DFT (r2SCAN) predicts that a (10-10)-oriented Hf5Sc surface in P-62m (9.5 Å thick film) has a DOS near EF (about ±0.2 eV) of 0.722 states/eV per atom.
In experiments on SiO2 (P41212), the volume is 14.35 Å³/atom (diffraction). DFT (PBE) gives α-cristobalite SiO2 in P41212 an atomic volume of 15.3 Å³ per atom.
DFT (PBEsol) predicts that zirconium at the niobium position in D022 niobium trialuminide (1 out of 9) has an energy of substitution of -0.05 eV.
DFT (PBE) gives the neutral oxygen vacancy (site 1 of 2) in O8Si2TaY in I-4m2 (36-atom supercell) a calculated largest spacing between adjacent energy levels near the Fermi level of 1.833 eV and a calculated gap between the highest occupied and lowest unoccupied levels of 1.833 eV.
vdW-DF-C09 predicts that a (11-20)-oriented CNNb2 surface in P3m1 (8.3 Å thick film) (remark: doubtful: it includes the strain energy of another functional's geometry) has a γ_surf of 1.93 J/m2.
DFT-LDA gives the (111) surface of Cs2TeI6 in Fm-3m (6.7 Å film) an EA of 4.37 eV.
HSE06@PBE gives a (110)-oriented Pb3S2Se surface in I4/mmm (6.1 Å thick film) an EA of 2.87 eV.
SCAN predicts that the neutral silicon vacancy in β-silicon nitride in P6_3/m (Si-rich limit, 42-atom supercell) (remark: doubtful: it includes the strain energy of another functional's geometry) has a formation energy of 11.98 eV.
DFT (PBEsol) gives the (010) surface of Ge2SiN4 in P21/m (7.6 Å film) an IP of 5.78 eV.
DFT (PBE) gives a (001)-oriented CsF2N2Re surface in C2/c (9.2 Å thick film) a calculated min. direct gap of 1.681 eV.
DFT (r2SCAN) gives zinc at the aluminum position in AlCu in R-3m (1 out of 16) a DOS near EF (about ±0.4 eV) of 0.292 states/eV per atom.
WC predicts that AlBiGaO6Y in R3 has an electron effective mass of 0.46 m0.
In experiments on CaZrO3 (Pm-3m), the volume is 12.99 Å³/atom (diffraction). DFT-LDA predicts that CaZrO3 (calcium zirconium oxide) in I4/mcm has an atomic volume of 12.7 Å³ per atom.
DFT (r2SCAN) predicts that a (110)-oriented rock-salt lithium chloride surface in Fm-3m (9.0 Å thick film) has an EA of 1.19 eV.
DFT (r2SCAN) gives a (10-10) film of InN (about 12 Å thick, with Ga for the outermost In) an EA of 5.04 eV.
optB88-vdW gives manganese at the magnesium position (next to 2 Se and 2 Te) in Mg3SeTe2 in I-4m2 (16.7% Mn doping) a net μ_spin per cell of 5 Bohr magnetons and a highest spin magnetic moment among all atomic sites of 4.418 Bohr magnetons.
DFT (PBEsol) predicts that an atomically thin sheet of S4Se2Zr3 has an EA of 5.29 eV.
In the lab, bulk ZrO2 (monoclinic, P21/c) shows a smallest direct gap of 5.3 eV (electron energy loss spectroscopy). DFT (PBE) gives a (110)-oriented anatase-type zirconium oxide surface (7.1 Å thick film) a calculated min. direct gap of 3.253 eV.
DFT (r2SCAN) predicts that the (10-11) surface of α-MoB2 in P6/mmm (8.2 Å film) has a γ_surf of 1.03 J/m2.
PET-OMat-S+D3(BJ) (machine-learned potential) gives InN2Sc in Pmmn a Voigt–Reuss–Hill shear modulus of 110.0 GPa, a Young's modulus E in the Hill approximation of 274.4 GPa, an isotropic Poisson ratio (VRH) of 0.247, an isotropic aggregate VP of 7.091 km/s, a transverse wave speed cT in a polycrystalline solid of 4.109 km/s and a Debye temperature ΘD from the average sound velocity of 593.6 K.
r²SCAN+D3(BJ)-ATM predicts that nitrogen at the oxygen position (site 1 of 4) in CdO7Zn6 in C2/m (14.3% N doping) (remark: doubtful: the moment doesn't fit the electron count, so bands are partly filled on this k-mesh) has a net μ_spin per cell of 0.689 Bohr magnetons and a highest spin magnetic moment among all atomic sites of 0.351 Bohr magnetons.
DFT (r2SCAN) gives the neutral carbon vacancy (site 1 of 3) in C5NbTa4 in R-3m (40-atom supercell) a DOS near EF (about ±0.4 eV) of 0.321 states/eV per atom.
EAM (force field) gives the (001) surface of NiAu in C2/m (12.9 Å film) a γ_surf of 1.33 J/m2.
Experiment gives AlGaO3 (alloy, R-3c) a band gap of 6.45 eV (film, XPS energy-loss onset). PBE0@PBE predicts that a (100)-oriented beta-AlGaO3 surface in C2/m (17.7 Å thick film) has a calculated band gap Eg of 5.51 eV.
DFT (PBE) gives an atomically thin sheet of HfS2TaTe2 in P2/m (layer count 1) a DOS near EF (about ±0.2 eV) of 0.520 states/eV per atom.
DFT (PBEsol) predicts that ZrSnO4 in I41/a has a calculated band gap Eg of 3.26 eV.
DFT (PBEsol) predicts that the (100) surface of TiMoSi2 in Pmn21 (7.9 Å film) has a mean nearest-neighbour distance of 2.431 Å, a film thickness t from the outermost nuclear positions of 5.958 Å and a minimum interatomic distance of 2.341 Å.
DFT (r2SCAN) gives C2NbSi in R3m a unit-cell parameter a of 3.201 Å and a c lattice constant of 16.62 Å.
hybrid DFT (HSE06) gives B3 titanium monocarbide a calculated largest spacing between adjacent energy levels near the Fermi level of 1.095 eV and a calculated gap between the highest occupied and lowest unoccupied levels of 1.095 eV.
DFT (PBEsol) predicts that a (100)-oriented Ge2PdPt surface in Pmn2_1 (7.3 Å thick film) has a WF of 4.69 eV.
RPBE gives a (100)-oriented B2MgO6Sr2 surface in C2/m (7.9 Å thick film) (remark: doubtful: it includes the strain energy of another functional's geometry) a γ_surf of 0.85 J/m2.
DFT (r2SCAN) predicts that HfTaNbC3 in Imm2 has a unit-cell parameter a of 3.196 Å, a cell parameter along the b axis of 4.523 Å and a c lattice constant of 9.592 Å.